First-principles data

* B5 Be1 Ta3 (space group P-62m, #189): DFT-r2SCAN net spin moment 0.0 μB per atom
* Cr1 Ge3 La1 (space group P6₃/mmc, #194): DFT-r2SCAN net spin moment 0.0 μB per atom [measured: saturation moment per atom = 0.25 μB (hexagonal)]
* Co2 Eu1 P2 (space group I4/mmm, #139): DFT-PBE net spin moment 0.0 μB per atom
* Co3Se4O10Cl2 (space group C2/m): DFT-r2SCAN net spin moment 0.2 μB per atom
* Au1 La1 Pb1 (space group F-43m, #216): DFT-PBE net spin moment 0.0 μB per atom
* KV3O6 (space group C2/c): r2SCAN+U net spin moment 0.0 μB per atom
* Au3 Ca4 Pd2 Pt3 (space group C2/m, #12): DFT-r2SCAN net spin moment 0.0 μB per atom
* S7 Sn1 Sr3 Te1 (space group R3c, #161): r2SCANh net spin moment 0.0 μB per atom
* Ag1 F3 Mg1 (space group R-3c, #167): DFT-HSE06 net spin moment 0.0 μB per atom
* Cu3 Li1 O3 (space group P4/nmm, #129): DFT-r2SCAN net spin moment 0.0 μB per atom
* K1 Pd1 Rb1 (space group F-43m, #216): r2SCAN+rVV10 net spin moment 0.0 μB per atom
* Cu1 Li2 Se4 Ta1 (space group Pma2, #28): DFT-HSE06 net spin moment 0.0 μB per atom
* Ag1 Mo1 Na1 O4 (space group C2/c, #15): DFT-r2SCAN net spin moment 0.0 μB per atom
* IrTe2 (space group P-3m1): r2SCAN+D4 net spin moment 0.0 μB per atom
* Br2 I1 O1 P1 (space group Pnma, #62): r2SCAN+D4 net spin moment 0.0 μB per atom
* Fe1 K1 Mo1 O5 (space group Ima2, #46): r2SCAN+U net spin moment 0.0 μB per atom